Al1 Ga1 In6 N8 [Cm, #8] | DFT-PBEsol | formation energy: 0.0 eV per atom
Al2 In1 P3(11-20) surface [P3m1, #156], 4.0 Å film | DFT-r2SCAN | ionization energy: 6.1 eV
Ga2 Se4 Zn1 [I-4, #82], under +3% of biaxial strain in the (001) plane | DFT-PBE | calculated widest gap near the Fermi level: 1.242 eV | calculated gap between filled and empty levels: 1.242 eV; vs experimental value: unstrained Ga2 Se4 Zn1 (defect chalcopyrite, I-4): band gap = 2.2 eV (298 K, approximate)
Fe1 Mo2 [P-3m1, #164] | DFT-PBE | density of states within about 0.2 eV of the Fermi level: 0.717 states/eV per atom | mean Fermi velocity: 4.783 10⁵ m/s | spin polarisation near the Fermi level: 18.82 % | largest spin moment on one atom: 2.351 μB
Ir1 Ni1 Si2 Ti2 [P21/m, #11] | DFT-PBEsol (remark: doubtful: it includes the strain energy of another functional's geometry) | formation energy: -1.0 eV per atom
Ge2 Se1 Sn2 Te3(010) surface [Cm, #8], 8.6 Å film | DFT-PBE | mean distance to the nearest neighbour: 2.776 Å | distance between the film's outermost nuclei: 6.658 Å | shortest distance between two atoms: 2.619 Å
Pd1 Pt3 Si4 [Pm, #6] | DFT-r2SCAN | density of states within about 0.4 eV of the Fermi level: 0.235 states/eV per atom
Ge5 Si1 [Imm2, #44] | DFT-PBE | formation energy: 0.0 eV per atom
Ca1 Pd5 [P6/mmm, #191], gold replacing palladium (8-fold site), 1 in 30 | DFT (LDA) (remark: doubtful: it includes the strain energy of another functional's geometry) | substitution energy: -0.1 eV
Cd1 S8 Zn7 [P3m1, #156], phosphorus replacing sulfur (site 3 of 8), 4.17% P | DFT-r2SCAN | lattice constant a: 3.838 Å | lattice constant c: 25.40 Å | mean distance from the doped site to its 4 nearest neighbours: 2.313 Å | change in volume per atom: 0.039 %
S3 Sb2 [C2/m, #12], two-dimensional crystal, 1 layer | RPBE+D3 | electron affinity: 4.5 eV
Ge1 O4 Si1 [C2221, #20] | DFT-PBE | lattice constant a: 7.180 Å | lattice constant b: 7.189 Å | lattice constant c: 7.113 Å | density: 2.979 g/cm³ | mean distance to the nearest neighbour: 1.655 Å | shortest distance between two atoms: 1.635 Å
Ge1 N4 Si2 [Pm, #6], boron replacing silicon (site 1 of 4), 1 in 8 | DFT-PBEsol (remark: doubtful: the moment doesn't fit the electron count, so bands are partly filled on this k-mesh) | calculated widest gap near the Fermi level: 3.547 eV | calculated gap between filled and empty levels: 0.000 eV
CaF2-type CoSi2(111) surface, 12.3 Å film | DFT-r2SCAN | surface energy: 1.7 J/m²
paraelectric CsH2PO4, neutral cesium monovacancy, 32-atom cell | rev-vdW-DF2 | net spin moment of the cell: 1 μB
CsNbF6 [R-3], (11-20) surface, 12.0 Å film | rSCAN | ionization energy: 10.0 eV
N7 Nb6 Ta1 [P-6m2, #187], fluorine replacing nitrogen (site 2 of 4), 14.3% F | WC (remark: doubtful) | net spin moment of the cell: 0.144 μB | largest spin moment on one atom: 0.063 μB
diamond-cubic Ge | PW91 (remark: doubtful) | density of states within about 0.4 eV of the Fermi level: 0.041 states/eV per atom
Mo2 N6 Ta3 W1 [P3, #143] | PET-OMat-S (machine-learned potential) | shear modulus (Hill average): 131.1 GPa | Young's modulus (Hill average): 347.0 GPa | highest zone-centre vibration of the computed cell: 666.4 cm⁻¹ | energy of mixing from TaMoN2 and TaWN2 in the P-6 structure: -0.431 meV/atom
Zr2CSn MAX phase, neutral carbon monovacancy, 32-atom cell, from the pure elements | DFT-r2SCAN | formation energy: 3.3 eV
PbSiGe2 [P-4m2], Ga substituting for Si, 1 in 8 | DFT-r2SCAN (remark: doubtful: it includes the strain energy of another functional's geometry) | substitution energy: -0.4 eV
Cu2ClBr [P213], neutral Cu vacancy (next to 1 Br, 3 Cl and 1 Cu), 32-atom cell | DFT-PBEsol | calculated widest gap near the Fermi level: 0.676 eV | calculated gap between filled and empty levels: 0.000 eV
Al2 As1 Sb1 [R3m, #160], neutral aluminum-on-antimony antisite, 28-atom cell | DFT-PBEsol (remark: doubtful) | net spin moment of the cell: 0.188 μB | largest spin moment on one atom: 0.013 μB
Nb1 S4 Se4 W3 [P3m1, #156], phosphorus replacing selenium (site 2 of 4), 8.33% P | PBE+D3(BJ) | density of states within about 0.4 eV of the Fermi level: 0.224 states/eV per atom
Cd2 S1 Se1(100) surface [Pmn21, #31], 4.2 Å film | DFT (LDA) | electron affinity: 4.0 eV
ScMn2 Laves phase(10-10) surface, 12.6 Å film | PET-OMat-S (machine-learned potential) | surface energy: 1.8 J/m²
cubic CsPbF3 [Pm-3m, #221] | SevenNet-0 (machine-learned potential) | volume: 24 Å³ per atom; vs experimental value: volume = 21.77 Å³/atom (diffraction)
C4 Hf3 Ti1 [Cmmm, #65], manganese replacing titanium, 1 in 4 | DFT-PBEsol | spin polarisation near the Fermi level: 5.16 %
Co1 Mo1 S2 Se2 [Cm, #8], two-dimensional crystal, 2 layers | DFT-PBE | work function: 4.8 eV
KLiTa2O6 [C2], neutral Ta vacancy (site 2 of 2), 30-atom cell | DFT-PBEsol (remark: doubtful) | calculated widest gap near the Fermi level: 3.511 eV
Al1 Ga2 In1 S6 [R3, #146] | DFT-PBEsol | lattice constant a: 6.212 Å | lattice constant c: 16.79 Å
Mo1 Si6 W2(001) surface [C222, #21], 6.6 Å film | HSE03 | work function: 4.4 eV